| compound | symmetry | functional | average volume per atom [Å3/atom] | experimental value |
|---|---|---|---|---|
| monoclinic RuOsO2Br4 | C2/m | optB86b-vdW | 20.8 | - |
| NiAs-type PtSb | P63/mmc | r2SCAN | 20.9 | volume 20.20 Å³/atom (diffraction) |
| alpha-AlF3 | - | r2SCAN+rVV10 | 10.4 | volume 10.92 Å³/atom (diffraction) |
| orthorhombic Fe8Al3B6 | Cmmm | r2SCAN | 9.5 | - |
| cubic PtAlSi | F-43m | r2SCAN | 16.2 | - |
| alpha-BeCl2 | - | r2SCAN+D3 | 21.9 | volume 22.58 Å³/atom (diffraction) |
| hexagonal Ca(OH)I | P63mc | r2SCAN+rVV10 | 19.5 | - |
| hexagonal Ba2Cu3Ag | P-6m2 | r2SCAN | 29.4 | - |
| tetragonal Ta2Te | P4/nmm | optB86b-vdW | 21.5 | - |
| orthorhombic NbMoB3 | Cmcm | r2SCAN | 9.7 | - |
| cubic TaRuAs | F-43m | PBEsol | 17.2 | - |
| In2IBr | Fm-3m | r2SCAN+rVV10 | 33.2 | - |
| tetragonal LiAlBr4 | I-4 | r2SCAN | 31.9 | - |
| LiCo2O4H | P-3m1 | r2SCAN | 7.8 | - |
| paraelectric PbBi2Ta2O9 | - | r2SCAN | 13.5 | - |
| monoclinic K3NaMo2O8 | C2/c | r2SCAN | 16.9 | volume 17.14 Å³/atom (290 K, diffraction) |
| Tl2SrTe2 | P-3m1 | r2SCAN | 38.9 | - |
| trigonal Li2CaC6P | P3m1 | PBE | 12.4 | - |
| Sc2(CN2)3 | C2/m | r2SCAN+D4 | 13.3 | - |
| cubic LiZn2 | Fd-3m | r2SCAN | 15.3 | - |
| rhombohedral InCr3Se6 | R-3 | r2SCAN | 22.1 | - |
| rhombohedral K2RhInH6 | R-3m | HSE06 | 15.9 | - |
| hexagonal ZrBeGa | P-6m2 | PBEsol | 15.0 | - |
| tetragonal Li2PdH3 | I4/mmm | r2SCAN | 8.1 | - |
| NaPb2BiTe4 | P2/m | r2SCAN+rVV10 | 32.8 | - |
| tetragonal Li2PdAu | I4/mmm | r2SCAN | 14.1 | - |
| monoclinic Mg(SCN)2 | Pm | r2SCAN | 17.4 | - |
| KIr2As2 | I4/mmm | r2SCAN | 21.7 | - |
| SrCaPd | Pnma | r2SCAN | 29.8 | - |
| ScAu2Bi | P4/mmm | r2SCAN | 20.8 | - |
| tetragonal Tm4IrHg3 | P4/mmm | r2SCAN | 22.8 | - |
| LaW3O9 | P4/mmm | r2SCAN | 13.5 | - |